DFT results

## CdSnGeZnO4 (Pm), +4.5% shear strain between [010] and [001]
r²SCAN+D3(BJ) results
remark: doubtful
average ε∞: 8.303
static refractive index n(0) averaged over directions: 2.881

## palladium ditelluride (P-3m1, no. 164), -1.5% [0001] uniaxial strain
r2SCAN results
unit-cell edge length a: 4.080 Å
unit cell dimension c: 5.179 Å
density: 8.042 g/cm^3
mean nearest-neighbour (NN) spacing: 2.720 Å
shortest center-to-vertex distance in the Te coordination polyhedron: 2.720 Å
longest Te–neighbour distance in the first coordination sphere: 2.720 Å
experiment: unstrained PdTe2 (Cd(OH)2 (C6) type, P-3m1): density 8.3 g/cm³ (single crystal, X-ray density); unstrained PdTe2 (P-3m1): a = 4.037, c = 5.13 Å (X-ray diffraction)

## MoPt2 (Immm, no. 71), +1.6% (100) biaxial strain, out-of-plane dimension fixed
PET-OMat-S (machine-learned potential) results
remark: without LO-TO splitting
top zone-centre optical mode: 162 cm-1

## ZrWTiN2 (Cc, no. 9)
vdW-DF-cx results
DOS near EF (about ±0.2 eV): 0.314 states/eV per atom